DFT results

Crystal, Symmetry, Case, Functional, Remark, Result, measured
wurtzite AlN, P63mc, +1.5% uniaxial strain along [11-20], GGA-PBEsol, -, G_VRH 118.4 GPa; Hill-averaged Young's modulus 295.6 GPa; elastic strain energy 2.226 meV per atom; uniaxial stress σ (positive in tension) 4.559 GPa; Poisson's ratio (Voigt–Reuss–Hill average) 0.248, "unstrained AlN (P63mc): shear modulus = 131 GPa, Young's modulus = 308 GPa (ceramic, 298 K, dense), Poisson's ratio = 0.26"
B2 PdMg, -, -, SevenNet-0 (machine-learned potential), -, G_VRH 19.94 GPa; Hill-averaged Young's modulus 55.83 GPa; C11 102.3 GPa; C12 88.01 GPa; C44 38.48 GPa; Poisson's ratio (Voigt–Reuss–Hill average) 0.400, -
Nb3CN, R3m, -, PET-OMat-S (machine-learned potential), -, G_VRH 94.63 GPa; Hill-averaged Young's modulus 250.8 GPa; C11 394.4 GPa; C12 134.0 GPa; C13 183.7 GPa; C33 357.3 GPa, -
HgF2, Fm-3m, -, GGA-PBEsol, -, G_VRH 15.96 GPa; Hill-averaged Young's modulus 45.53 GPa; C11 152.4 GPa; C12 77.40 GPa; C44 8.25 GPa; highest Γ-point phonon frequency of the simulation cell 363.7 cm^-1, -
rock-salt SnSb, Fm-3m, -, GGA-PBEsol, doubtful, G_VRH 23.62 GPa; Hill-averaged Young's modulus 62.58 GPa; Poisson's ratio (Voigt–Reuss–Hill average) 0.325; longitudinal acoustic velocity (polycrystalline average) 3.584 km s⁻¹; polycrystalline transverse sound velocity 1.826 km s⁻¹; Debye temperature from elastic constants 200.2 K, "SnSb (rhombohedral, incommensurately modulated superlattice, R-3m): Debye temperature = 208 K (calorimetric, specific heat)"
RuPtAgTi, F-43m, -, PET-OMAD-S (machine-learned potential), -, G_VRH 26.63 GPa; Hill-averaged Young's modulus 76.54 GPa; C11 206.5 GPa; C12 202.1 GPa; C44 78.60 GPa; Poisson's ratio (Voigt–Reuss–Hill average) 0.437, -
BaIr2P2, I4/mmm, -, PET-OMAD-S (machine-learned potential), -, G_VRH 55.77 GPa; Hill-averaged Young's modulus 140.6 GPa; C11 217.1 GPa; C12 92.76 GPa; C13 53.96 GPa; C33 110.6 GPa, -
NbRu2Al, P4/mmm, -, SevenNet-0 (machine-learned potential), -, G_VRH 51.02 GPa; Hill-averaged Young's modulus 142.6 GPa; C11 313.7 GPa; C12 194.1 GPa; C13 198.2 GPa; C33 274.0 GPa, -
CdZnS2, P-4m2, -, GGA-PBEsol, -, G_VRH 24.27 GPa; Hill-averaged Young's modulus 65.23 GPa; C11 108.5 GPa; C12 37.92 GPa; C13 60.36 GPa, -
Ir2RhPt, P4mm, -, PET-MAD-S 1.6 (machine-learned potential), -, G_VRH 145.1 GPa; Hill-averaged Young's modulus 366.6 GPa; C11 473.7 GPa; C12 133.3 GPa; C13 174.6 GPa; C33 415.4 GPa, -
boron nitride, F-43m, -0.5% isotropic strain within the (001) plane, GGA-PBEsol, -, G_VRH 393.6 GPa; Hill-averaged Young's modulus 887.3 GPa; elastic strain energy 0.858 meV per atom; mean in-plane stress (negative in compression) -4.534 GPa; Poisson's ratio (Voigt–Reuss–Hill average) 0.127, "unstrained BN (cubic, F-43m): shear modulus = 405 GPa (polycrystal, 298 K), Young's modulus = 900 GPa, Poisson's ratio = 0.15"
Pt3Al, I4/mcm, -, PET-OMAD-S (machine-learned potential), -, G_VRH 86.75 GPa; Hill-averaged Young's modulus 231.2 GPa; C11 374.0 GPa; C12 145.4 GPa; C13 177.6 GPa; C33 325.6 GPa, -